{"compound": "Ca4As2HI", "space_group": "R-3m", "method": "r²SCAN", "formation energy from the elements [eV atom⁻¹]": -1.33}
{"compound": "TiC", "space_group": "P6̄m2", "method": "LAK", "volume per atom [Å3/atom]": 11.0, "lab value": "TiC (Fm-3m): volume = 10.13 Å³/atom (diffraction)"}
{"compound": "GeSi2", "space_group": "P3m1", "system": "-1.2% uniaxial strain along [0001]", "method": "r²SCAN", "E_strain [meV per atom]": 1.785, "σ (uniaxial, tension positive) [GPa]": -2.227}
{"compound": "ZrGe2", "space_group": "Fddd", "system": "on the lattice of TaGe2", "method": "HSEsol+SOC", "calculated bandgap energy [eV]": 0.00, "lab value": "unstrained ZrGe2 (oC12 (ZrSi2), Cmcm): band gap = 0 eV (a metal, no gap)"}
{"compound": "LaLuCu₂O₂Se₂", "space_group": "P4mm", "system": "-2% biaxial strain parallel to (100)", "method": "r²SCAN", "lowest optical-branch frequency at the BZ center (negative for an imaginary mode) [1/cm]": 52.06, "one-third of the trace of the high-frequency dielectric tensor": 7.379, "direction-averaged n(0)": 2.716}
{"compound": "CaCr2As2", "space_group": "P-3m1", "method": "DFT-LDA", "remark": "not the ground state; doubtful: it relaxed to a cell whose proportions differ from the given one's by over 8%", "formation energy from the elements [eV atom⁻¹]": -0.35}
{"compound": "InGa₂Al₂Sb₅", "space_group": "I4̄m2", "method": "PET-MAD-S 1.6 (machine-learned potential)", "remark": "without LO-TO splitting", "ω_max(Γ) [1/cm]": 327}
{"compound": "LaAuZn₂Sn", "space_group": "I4mm", "method": "PET-MAD-S 1.6 (machine-learned potential)", "remark": "without LO-TO splitting", "ω_max(Γ) [1/cm]": 174}
{"compound": "SnPbHf₂O₆", "space_group": "R3m", "method": "r²SCAN", "remark": "doubtful", "directional harmonic mean hole mass ⟨1/mh*⟩⁻¹ [m_0]": 1.077}
{"compound": "InAlGaAs₂P", "space_group": "Cm", "method": "GGA-PBEsol", "volume per atom [Å3/atom]": 23.6}
{"compound": "AgIn₂BiI₆", "space_group": "R3", "method": "TPSS", "remark": "doubtful: it includes the strain energy of another functional's geometry", "formation energy from the elements [eV atom⁻¹]": -0.45}
{"compound": "YPd₂Sn", "space_group": "Fm3̄m", "system": "at a pressure of 10 GPa", "method": "r²SCAN", "intrinsic resistivity at 300 K [uOhm cm]": 60.0, "lab value": "YPd2Sn (Fm-3m) at ambient pressure: resistivity = 70.45 μΩ cm (polycrystal, 300 K, ac van der Pauw four-probe)"}